Simulation summary

When tetragonal NbPdSi (I4mm, No. 107) is calculated with r²SCAN, the volume is 14.9 Å^3/atom. When B2NP (P-4m2) is calculated with optB86b-vdW, the volume is 8.7 Å^3/atom. We ran SCAN+rVV10 on orthorhombic phosphorus trifluoride (PF3) (Ama2, No. 40) (under 1.5 GPa pressure) (remark: doubtful: the pseudopotential, basis or grid may have caused an error) and found that its volume is 14.2 Å^3/atom. When orthorhombic InAl4SbAs4 (Imm2, No. 44) (under 6 GPa pressure) is calculated with optB88-vdW, the volume is 23.7 Å^3/atom. We ran r²SCAN on orthorhombic HgZn2SeTe2 (Imm2, No. 44) (uniaxial [010] strain of +0.5%) and found that its volume is 28.8 Å^3/atom. We ran GGA-PBEsol on Rb2Ag2SeTe (P-6m2) (-1% biaxial strain in the (10-10) plane) and found that its volume is 30.7 Å^3/atom. We ran MACE-MPA-0 (machine-learned potential) on monoclinic BaCa3P4As4 (Cm, No. 8) and found that its volume is 23.7 Å^3/atom. We ran MACE-MPA-0 (machine-learned potential) on rhombohedral SrNiGe2 (R-3m, No. 166) and found that its volume is 20.7 Å^3/atom. When monoclinic hafnium triselenide (HfSe3) (P21/m, No. 11) is calculated with r2SCAN+D3(BJ), the volume is 23.6 Å^3/atom. We ran HSE on rhombohedral BaPtZnIn (R3m, No. 160) and found that its volume is 26.9 Å^3/atom. When orthorhombic GaAlAsSb (Pmm2, No. 25) (under biaxial strain of -0.8% in the (001) plane) is calculated with LDA, the volume is 24.9 Å^3/atom. When tetragonal AgCu5 (P4/mmm, No. 123) (under 20 GPa pressure) is calculated with HSE, the volume is 11.5 Å^3/atom. When hexagonal VCrIr3Mn3 (P-6m2, No. 187) is calculated with SevenNet-l3i5 (machine-learned potential), the volume is 13.0 Å^3/atom. When hexagonal AgCuSn (P-6m2, No. 187) is calculated with SevenNet-0 (machine-learned potential), the volume is 18.6 Å^3/atom. We ran HSE on monoclinic V3Zn6Al2Ga (C2/m, No. 12) (under 6 GPa pressure) and found that its volume is 13.3 Å^3/atom. We ran LDA on tetragonal YAuZnAl2 (I4mm, No. 107) and found that its volume is 18.1 Å^3/atom. When orthorhombic ordered Hf0.75Zr0.25Pd2 (Immm, No. 71) is calculated with GGA-PBEsol, the volume is 16.6 Å^3/atom. When orthorhombic BiNO2F6 (Cmmm, No. 65) (under 1.5 GPa pressure) is calculated with HSE06+D3, the volume is 13.6 Å^3/atom. We ran HSE on orthorhombic MgPt2In (Cmcm, No. 63) and found that its volume is 16.6 Å^3/atom. When tetragonal Hf3Rh2Cu (P4/mmm, No. 123) is calculated with OFR2, the volume is 16.7 Å^3/atom. When tetragonal Nb2S (P4/nmm, No. 129) is calculated with r2SCAN+rVV10, the volume is 17.4 Å^3/atom. We ran HISS on monoclinic Sr2Ca2Zn2Bi3As (Cm, No. 8) and found that its volume is 29.8 Å^3/atom. When HgGaAlTe3Se (P1) is calculated with PET-OMAD-S+D3(BJ) (machine-learned potential), the volume is 28.4 Å^3/atom. When tetragonal HgSn4SeTe4 (I4mm, No. 107) is calculated with GGA-PBEsol, the volume is 29.3 Å^3/atom. We ran r²SCAN on hexagonal BaAgBi (P63/mmc, No. 194) and found that its volume is 33.5 Å^3/atom. Experiment gives it a volume of 32.39 Å³/atom (diffraction). We ran PET-OMAD-S+D3(BJ) (machine-learned potential) on Pt2Br5ClI2 (Cm) and found that its volume is 25.0 Å^3/atom. When V4Ni (C2/m) is calculated with HSE, the volume is 12.4 Å^3/atom. When Hg4SSeTe2 (P3m1) is calculated with Stillinger-Weber (force field), the volume is 29.9 Å^3/atom. We ran r²SCAN on hexagonal TiRhPt (P63/mmc, No. 194) and found that its volume is 14.7 Å^3/atom. When tetragonal Y2AlGaO4S2 (I4mm, No. 107) is calculated with HSE, the volume is 14.9 Å^3/atom. When monoclinic Rb2AlGaSiGe (Cm, No. 8) is calculated with HSE, the volume is 30.4 Å^3/atom. We ran LDA on rhombohedral MgLa2TiO6 (R-3, No. 148) and found that its volume is 11.8 Å^3/atom. In experiments on MgLa2TiO6 (P21/c), the volume is 12.10 Å³/atom (diffraction).